Computed values

Formula & Symmetry & System & experiment & Theory & Result \\
\hline
HfWN2 (hafnium tungsten nitride) & P-6 & ε_biax = +1.6% in the (10-10) plane & - & LAK & density of states within about 0.4 eV of the Fermi level 0.160 states/eV per atom \\
ordered ScSb0.5As0.25P0.25 & P-3m1 & - & - & r2SCAN & lattice constant a 3.959 Å; lattice constant c 13.27 Å; density 4.879 g/cm³; mean distance to the nearest neighbour 2.774 Å \\
Rb2KAs (rubidium potassium arsenide) & P6_3/mmc & ε_biax = -0.5% in the (0001) plane & - & HSE06 & strain normal to the (0001) plane 0.240 % \\
ordered Sn0.2Si0.8C & Cm & - & - & PBEsol & mean electron mass 0.29 m_e \\
AgBiTe2 (silver bismuth telluride) & P4/mmm & - & - & r2SCAN & density of states within about 0.4 eV of the Fermi level 0.441 states/eV per atom; energy relative to the R-3m structure 109.0 meV/atom \\
PbTiAs2O8 & C2/m & - & - & r2SCAN & mean electron mass 1.27 m_e \\
Nb-Pt-Rh compound Nb4Pt3Rh & Pmmm & - & - & PBEsol & elastic Debye temperature 398.0 K \\
K2ZrTaO6 (potassium zirconium tantalum oxide) & Fm-3m & ε_biax = +2.25% in the (001) plane & - & HSEsol & computed band gap 0.00 eV \\
ordered BaSn0.75Ge2.25 & Cm & +1.6% uniaxial strain parallel to [001] & - & PET-OMat-S (machine-learned potential) & volume 27.4 Å³/atom \\
cubic diamond (carbon) & - & - & volume = 5.67 Å³/atom (313 K, diffraction) & LCBOP (force field) & volume 5.7 Å³/atom \\
La-Ir-Ga compound La4Ir3Ga & Pmm2 & at 3 GPa & - & PBEsol & density of states within about 0.2 eV of the Fermi level 0.560 states/eV per atom \\
MgHf2C (magnesium hafnium carbide) & R3m & - & - & r2SCAN+rVV10 & energy of formation -0.55 eV/atom \\
SrMgLa2O5 & Immm & - & - & r2SCAN & computed smallest direct gap 3.460 eV \\
Fe-Co-Sn compound Fe2Co2Sn & R-3m & - & - & HSE06 & net moment 1.88 μB/atom \\
Ca2CrO3I & P4/nmm & - & - & HSE06+D3(BJ) & largest spin moment on one atom 2.500 μB \\
cubic perovskite rubidium manganese trichloride & - & - & RbMnCl3 (hexagonal, hexagonal BaTiO3 type, P63/mmc): formation enthalpy = -224.7 kcal/mol, or -1.949 eV/atom (298 K, solution calorimetry) & MACE-MPA-0 (machine-learned potential) & energy of formation -1.59 eV/atom \\